Simulation summary

MS2 gives Ga3In2N4Sb (Imm2) a calculated band gap of 0.00 eV.
MACE-MPA-0 (machine-learned potential) gives In3NiLa4 (Pmm2, No. 25) (remark: without LO-TO splitting) a highest zone-center phonon of 150 cm-1.
PBEsol gives Cd2Zn3S2Se3 (Imm2) (+1.5% biaxial strain in the (001) plane, other dimensions held) (remark: doubtful) a static dielectric constant of 10.9.
r²SCAN gives AlCu2Ni2 (I4/mmm, No. 139) (ε_biax = +1% in the (001) plane) a lowest optical phonon at the zone centre (negative if imaginary) of 164.6 cm⁻¹.
LDA+SOC predicts that ScZrCoZn (P4mm) has a magnetic moment of 0.00 μB/atom.
HSE06 gives YIn2Sc2N5 (R3m, No. 160) a calculated smallest direct gap of 2.805 eV.
HSE06 gives WV2Si6 (C222, No. 21) a formation energy of -0.47 eV/atom.
r²SCAN predicts that tetragonal scheelite BVO (ε_biax = +3% in the (110) plane) has a volume of 13.2 Å³/atom. In experiments on unstrained BiVO4 (Pbcn), the volume is 13.51 Å³/atom (diffraction).
DD-RSH-CAM+SOC gives Ca4N2ClI (R-3m) (-2.4% biaxial strain in the (11-20) plane) a calculated smallest direct gap of 4.026 eV.
r²SCAN predicts that Rb3TlCl4 (I4/mmm) (-3% biaxial strain in the (100) plane) has an energy relative to the unstrained cell of 10.67 meV/atom and a mean in-plane stress, positive in tension of -1.766 GPa.
r²SCAN predicts that RbF2 (I4/mmm, No. 139) has a density of 3.655 g/cm³, a mean distance to the nearest neighbour of 2.218 Å, a lattice constant a of 3.893 Å and a lattice constant c of 7.401 Å.
MACE-MPA-0 (machine-learned potential) gives Mo2AlNi (Cmmm) a formation energy of -0.06 eV/atom.
PET-OMAD-S+D3(BJ) (machine-learned potential) gives ordered GaTe0.5Se0.5 (P-6m2, No. 187) (uniaxially strained by +2.4% along [11-20], zero transverse strain) (remark: without LO-TO splitting) a highest zone-center phonon of 292 cm-1.
MACE-MPA-0 (machine-learned potential) gives Al5Co4Ru (P4/mmm, No. 123) a volume of 12.0 Å³/atom.
MACE-MPA-0 (machine-learned potential) gives Mg5SSe4 (Immm) a bulk modulus of 63 GPa.
PBEsol predicts that Ga2Cu3ScO6 (P-3m1, No. 164) has a lowest optical phonon at the zone centre (negative if imaginary) of 39.89 cm⁻¹, a mean electronic relative permittivity of 6.117 and a long-wavelength refractive index (mean over directions) of 2.473.